Simulation summary

Crystal  Symmetry  Case  Functional  Remark  Result  experiment
AlSb  Pmmn  +1.6% biaxial strain in the (100) plane  GGA-PBE  -  a-axis length 3.980 angstrom; lattice parameter b 5.775 angstrom; c lattice constant 4.203 angstrom; theoretical density 5.114 g cm⁻³; mean NN distance 2.884 angstrom; distance from aluminum to the closest atom in its first coordination shell 2.884 angstrom  unstrained AlSb (cubic, F-43m): density 4.26 g/cm³ (298 K)
WGe2  I4/mmm  at 3 GPa  PET-OMAD-S (machine-learned potential)  -  atomic volume 14.7 Å3/atom  -
GeO2  Pa-3  -  HSE  -  computed bandgap energy 2.37 eV  GeO2 (rutile, P42/mnm): band gap 4.68 eV
HgK4CS  R3m, rhombohedral  -2% biaxial strain in the (0001) plane  GGA-PBE  doubtful: the gap is so narrow that the bands may be crossed or inverted  computed bandgap energy 0.10 eV  -
zinc blende copper(I) chloride  F-43m, cubic  +3% uniaxial strain along [110]  GFN1-xTB (tight binding)  -  atomic volume 21.0 Å3/atom  unstrained CuCl (F-43m): volume 19.90 Å³/atom (diffraction)
TaWV2  Fm-3m, cubic  -  GGA-PBEsol  without LO-TO splitting  highest phonon wavenumber at q = 0 (without LO–TO splitting) 263 cm-1  -
gallium  Cmce, orthorhombic  -1% uniaxial strain along [010]  LDA  -  mean density of states in a window of roughly ±0.2 eV centred on EF 0.224 states/eV per atom; mean magnitude of the group velocity on the Fermi surface 7.924 10⁵ m/s; ΔE vs. the undeformed cell 0.792 meV/atom; axial stress under uniaxial loading (tensile positive) -1.092 GPa  -
HfZrGeN  R3m, rhombohedral  on the lattice of ZrHfSiN  GGA-PBEsol  -  mean NN distance 2.361 angstrom; average distance from the Ge site to its 6 nearest neighbors 2.813 angstrom  -
Ga6TeSe2S3  -  freestanding sheet  LDA  -  electron band mass 0.18 mₑ  -
Ti2BiLiO6  R3, rhombohedral  +1% biaxial strain in the (0001) plane  GGA-PBE  -  reciprocal of the direction-averaged inverse hole effective mass 2.176 mₑ  -
WCaBa2S6  I4/m, tetragonal  -3% biaxial strain in the (001) plane  GGA-PBE  -  atomic volume 24.4 Å3/atom  -
FeMn  P4/mmm, tetragonal  -  SevenNet-0 (machine-learned potential)  -  E_f 0.03 eV per atom  -
Ru3NbO8  Cmmm, orthorhombic  at 6 GPa  GGA-PBE  -  first-shell Ru bond distance (max.) 2.017 angstrom; volume change -2.313 %  -
Sn2SiGeSe8  Pmmm, orthorhombic  -  GGA-PBEsol  -  E_f -0.05 eV per atom  -
MnP-type nickel germanide  -  +1% biaxial strain in the (001) plane  LDA  -  computed bandgap energy 0.00 eV  -
Mo3WS3Se5  P3m1, trigonal  +3% shear strain between [0001] and [1-100]  r²SCAN  -  computed bandgap energy 0.34 eV  -
Al2CuIrSc4  R-3m, rhombohedral  -1% biaxial strain in the (0001) plane  GGA-PBE  -  a-axis length 4.643 angstrom; c lattice constant 23.07 angstrom; theoretical density 5.663 g cm⁻³; mean NN distance 2.843 angstrom; distance from scandium to the closest atom in its first coordination shell 2.840 angstrom; first-shell Sc bond distance (max.) 2.895 angstrom  -
GaS  P63mc  +3.38% shear strain between [1-100] and [11-20]  PBE+D3(BJ)  -  mean NN distance 2.331 angstrom; distance from sulfur to the closest atom in its first coordination shell 2.331 angstrom; first-shell S bond distance (max.) 2.352 angstrom  -
cubic perovskite BiAlO3  Pm-3m, cubic  at 2.5 GPa  PBEsol+D3  -  electron band mass 0.19 mₑ  -
SnBi2ZnO6  Cm, monoclinic  -  r2SCAN+rVV10  doubtful: it includes the strain energy of another functional's geometry  E_f -1.50 eV per atom  -
InGaTe2  I222  +1% biaxial strain in the (100) plane  GGA-PBE  -  first-shell In bond distance (max.) 3.610 angstrom; out-of-plane strain ε⊥ for the (100) orientation -0.441 %  -
NaFeTi2F11  C2/m  -  PBE+U  -  net spin moment 0.27 μB per atom  -
NbTi4N5  C2/m, monoclinic  -1% uniaxial strain along [100]  GGA-PBE  -  computed bandgap energy 0.00 eV  -
HfSi3O8  C2, monoclinic  -  GGA-PBEsol  -  electron band mass 0.61 mₑ  -
SnGe7Si2  R3m, rhombohedral  -  revTPSS  -  mean density of states in a window of roughly ±0.2 eV centred on EF 0.054 states/eV per atom  -
MnCsAs3O9  R3, rhombohedral  -  PBE+U  -  highest spin moment of any atom 4.620 Bohr magnetons  -
In2S3  R-3m  -  LDA  -  atomic volume 21.2 Å3/atom  In2S3 (R-3c): volume 21.83 Å³/atom (diffraction)
Sr2PdTeO6  I4/m  -  GGA-PBE  -  atomic volume 14.1 Å3/atom  -
NiPdPtMn  Pmmm, orthorhombic  -  GGA-PBE  -  atomic volume 13.9 Å3/atom  -
W4S7Se  Pm, monoclinic  -1.6% biaxial strain in the (001) plane  GFN1-xTB (tight binding)  -  ΔE vs. the undeformed cell 6.643 meV/atom; mean in-plane stress (negative in compression) -3.975 GPa  -
Ge2ZrTiO6  P4/mmm, tetragonal  at 4 GPa  GGA-PBE  -  computed bandgap energy 1.17 eV  -
V2NbTaSi4  Pmmm, orthorhombic  at 2.5 GPa  GGA-PBEsol  -  mean density of states in a window of roughly ±0.2 eV centred on EF 0.611 states/eV per atom  -